## orthorhombic Ge₅Si₂C in No. 35
DFT-r2SCAN results
remark: without LO-TO splitting
top optical phonon: 581 cm-1

## triclinic Hg₂AsI₂ in No. 2, lattice fixed to that of Hg₂SbI₂
r2SCAN+D3(BJ) results
remark: without LO-TO splitting
top optical phonon: 241 cm-1

## cubic BaSrCrTaO₆ in No. 216, pressurized to 2 GPa
DFT-r2SCAN results
remark: not the ground state; without LO-TO splitting
top optical phonon: 839 cm-1

## Cs5AgO2Te in P4/mmm
DFT-r2SCAN results
remark: without LO-TO splitting
top optical phonon: 508 cm-1

## orthorhombic Ga₄AlP₄As in No. 44, (010) plane strained biaxially by +1.6%
DFT-r2SCAN results
remark: without LO-TO splitting
top optical phonon: 447 cm-1

## YNiB2 in Amm2, at 6 GPa
DFT-r2SCAN results
remark: without LO-TO splitting
top optical phonon: 1053 cm-1

## hexagonal CuS in No. 186
DFT-PBEsol results
remark: without LO-TO splitting
top optical phonon: 333 cm-1
experimental value: CuS (hexagonal covellite, P63/mmc): highest zone-centre phonon = 471 cm⁻¹ (film, Raman spectroscopy)

## trigonal BaMgHg₂Al₂ in No. 164
DFT-r2SCAN results
remark: without LO-TO splitting
top optical phonon: 251 cm-1

## tetragonal La₂Mn₂O₃Te₂ in No. 139
DFT-r2SCAN results
remark: without LO-TO splitting
top optical phonon: 434 cm-1

## Nb3Al5 in Cmmm
DFT-PBEsol results
remark: without LO-TO splitting
top optical phonon: 350 cm-1

## orthorhombic ordered Mg₀.₅Hg₀.₅Te in No. 31
PET-MAD-S 1.6 (machine-learned potential) results
remark: without LO-TO splitting
top optical phonon: 265 cm-1

## tetragonal CaTiN₂ in No. 129, lattice fixed to that of CaHfN₂
DFT-r2SCAN results
remark: without LO-TO splitting
top optical phonon: 731 cm-1

## orthorhombic K₂CaH₃F in No. 71, (001) plane strained biaxially by +0.5%
PET-MAD-S 1.6 (machine-learned potential) results
remark: without LO-TO splitting
top optical phonon: 1280 cm-1

## cubic Co₂Si in No. 225
PET-OMat-S (machine-learned potential) results
remark: without LO-TO splitting
top optical phonon: 416 cm-1

## orthorhombic ScTa₅ in No. 65
PET-OMAD-S (machine-learned potential) results
remark: without LO-TO splitting
top optical phonon: 222 cm-1

## monoclinic SnBr₂ in No. 12, pressurized to 8 GPa
DFT (LDA) results
remark: without LO-TO splitting
top optical phonon: 186 cm-1

## rhombohedral SrHgAsI in No. 166
PET-OMat-S+D3(BJ) (machine-learned potential) results
remark: without LO-TO splitting
top optical phonon: 165 cm-1

## hcp Ga in P63/mmc
DFT-PBEsol results
remark: without LO-TO splitting
top optical phonon: 146 cm-1
experimental value: Ga (Cmce): highest zone-centre phonon = 246 cm⁻¹ (Raman scattering)

## rhombohedral Sr₃TaVO₈ in No. 160
r2SCAN+D3(BJ)-ATM results
remark: without LO-TO splitting
top optical phonon: 933 cm-1

## trigonal InAl₂PSb₂ in No. 156
DFT-r2SCAN results
remark: without LO-TO splitting
top optical phonon: 349 cm-1

## rhombohedral In₂Ga₃As₃Sb₂ in No. 160, lattice fixed to that of In₂Ga₃P₃Sb₂
DFT-r2SCAN results
remark: without LO-TO splitting
top optical phonon: 273 cm-1

## α-SnO in P4/nmm, -3% uniaxial strain along [110]
HSE06+D3(BJ) results
remark: without LO-TO splitting
top optical phonon: 550 cm-1

## NiNbVO6 in P1
DFT-PBEsol results
remark: without LO-TO splitting
top optical phonon: 848 cm-1

## rhombohedral ordered CaS₀.₅Se₀.₅ in No. 166, (0001) plane strained biaxially by -1.5%
DFT-PBEsol results
remark: without LO-TO splitting
top optical phonon: 272 cm-1